DFT results

With DFT (PBEsol), we obtain for tetragonal CrAl₂ScN (space group P4/mmm) (remark: doubtful) a largest atomic spin magnetic moment of 0.677 μ_B. Calculations on monoclinic NiFBr (space group P2₁/m) with r2SCAN meta-GGA yield a largest atomic spin magnetic moment of 1.638 μ_B. With r2SCAN+rVV10, we obtain for NiTa2O6 (space group P42/mnm) a largest atomic spin magnetic moment of 1.690 μ_B. Experiment gives it an ordered moment of 1.6 μB (for Ni, 1.5 K, neutron powder diffraction). Calculations on monoclinic CaCdVO₄ (space group Cm) with HSE06 hybrid DFT yield a largest atomic spin magnetic moment of 0.857 μ_B. With rev-vdW-DF2, we obtain for In2MnCdF6 (space group Fm-3m) (remark: not the ground state) a largest atomic spin magnetic moment of 4.487 μ_B. Calculations on NaTbO2 (space group I41/amd) (+0.5% biaxial strain in the (001) plane) with PBEsol+U yield a largest atomic spin magnetic moment of 5.888 μ_B. Calculations on tetragonal gadolinium fluorosulfide (space group P4/nmm) with B3LYP yield a largest atomic spin magnetic moment of 6.855 μ_B. Calculations on SrCo2O3 (space group Cmmm) with WC (remark: doubtful) yield a largest atomic spin magnetic moment of 1.498 μ_B. Calculations on orthorhombic manganese dioxide (space group Pnnm) with r2SCAN meta-GGA yield a largest atomic spin magnetic moment of 2.523 μ_B. In the lab, MnO2 (P42/mnm) shows an ordered moment of 2.34 μB (for Mn). With AK13, we obtain for rhombohedral LiFeF₆ (space group R-3) a largest atomic spin magnetic moment of 2.439 μ_B. With DFT-LDA, we obtain for triclinic MnScAlS₂Se₂ (space group P1) a largest atomic spin magnetic moment of 4.466 μ_B. Calculations on CaOsRuO6 (space group P312) with LAK yield a largest atomic spin magnetic moment of 0.000 μ_B. With r2SCAN meta-GGA, we obtain for rhombohedral Na₃VH₆ (space group R-3) a largest atomic spin magnetic moment of 1.396 μ_B. Calculations on PdNiF6 (space group R-3) (+1.5% shear strain between [0001] and [11-20]) with r2SCAN+rVV10 yield a largest atomic spin magnetic moment of 1.700 μ_B, a strain energy Es of 0.488 meV per atom and a shearing stress (τ) of 0.923 GPa. Calculations on wolframite nickel tungstate with BEEF-vdW (remark: not the ground state) yield a largest atomic spin magnetic moment of 1.577 μ_B. When NiWO4 (P2/c) is measured, the ordered moment is 2.25 μB (for Ni, by neutron diffraction, on a single crystal). Calculations on monoclinic nickel phosphorus triselenide (space group C2/m) ((001)-plane biaxial strain: +3.6%) with HSE12s (remark: not the ground state) yield a largest atomic spin magnetic moment of 1.661 μ_B. With MS1, we obtain for triclinic In₂TiAlSb₂P₂ (space group P1) a largest atomic spin magnetic moment of 0.876 μ_B. With HSE06 hybrid DFT, we obtain for tetragonal cobalt(II) oxide (space group P4₂/mmc) (with the lattice vectors of CrO) a largest atomic spin magnetic moment of 2.663 μ_B. As measured, unstrained CoO (NaCl type, Fm-3m) has an ordered moment of 3.8 μB (for Co, extrapolated to 0 K). Calculations on pyrochlore Lu₂V₂O₇ (space group Fd-3m) (+2.4% strain applied along the [110] axis) with PBEsol+U yield a largest atomic spin magnetic moment of 1.044 μ_B. In experiments on unstrained Lu2V2O7 (Fd-3m), the ordered moment is 0.95 μB (powder, for V, 5 K, SQUID saturation moment per V). With r2SCAN+rVV10, we obtain for Fe2BiSbO8 (space group Immm) (+2.4% uniaxial strain along [100], other dimensions held) a largest atomic spin magnetic moment of 4.058 μ_B, a strain energy Es of 7.917 meV per atom and a σ_uniaxial (tensile > 0) of 8.982 GPa. Calculations on monoclinic BaCuAgVS₄ (space group C2) with HSE06 hybrid DFT yield a largest atomic spin magnetic moment of 1.000 μ_B. Calculations on rhombohedral AlVCl₆ (space group R-3) with SCAN yield a largest atomic spin magnetic moment of 1.886 μ_B. Calculations on monoclinic CaFeOTe (space group P2₁/m) (with the lattice vectors of CaFeOSe) with PBE0 yield a largest atomic spin magnetic moment of 3.498 μ_B. With AK13, we obtain for tetragonal Ca₂NiN₂ (space group I4/mmm) a largest atomic spin magnetic moment of 1.057 μ_B. Calculations on trigonal PbRuTeO₆ (space group P312) ((0001)-plane biaxial strain: -1%) with DFT-LDA yield a largest atomic spin magnetic moment of 1.354 μ_B. Calculations on rhombohedral LuOsH₆ (space group R-3m) with HISS (remark: doubtful: the result may have an error that comes from the set-up or the analysis) yield a largest atomic spin magnetic moment of 0.462 μ_B. With DFT-LDA, we obtain for monoclinic ZrVSi₂O₇ (space group C2) a largest atomic spin magnetic moment of 2.514 μ_B. Calculations on rhombohedral KGdTe₂ (space group R-3m) (+1.6% strain applied along the [0001] axis) with r2SCAN meta-GGA yield a largest atomic spin magnetic moment of 7.059 μ_B, a strain energy Es of 1.066 meV per atom and a σ_uniaxial (tensile > 0) of 0.591 GPa. Calculations on monoclinic CoC₂N₂S₂ (space group C2/m) (pressure: 2 GPa) with SCAN+rVV10 yield a largest atomic spin magnetic moment of 2.526 μ_B. When CoC2N2S2 (C2/m) is measured, the ordered moment is 3.02 μB (for Co, at 1.5 K, by neutron diffraction, on a powder). With HSE06 hybrid DFT, we obtain for rhombohedral MgMnC₂O₆ (space group R-3) ((10-10)-plane biaxial strain: -1.5%, cell clamped out of plane) a largest atomic spin magnetic moment of 4.478 μ_B, a strain energy Es of 3.656 meV per atom and a ⟨σ∥⟩ (tension positive) of -4.105 GPa. Calculations on tetragonal Cs₂MoF₅ (space group P4/mmm) with HISS (remark: not the ground state) yield a largest atomic spin magnetic moment of 1.990 μ_B. With HSE12s, we obtain for hexagonal Sc₂Ni₂Te (space group P-6m2) (with the lattice vectors of Y₂Ni₂Te) a largest atomic spin magnetic moment of 0.891 μ_B.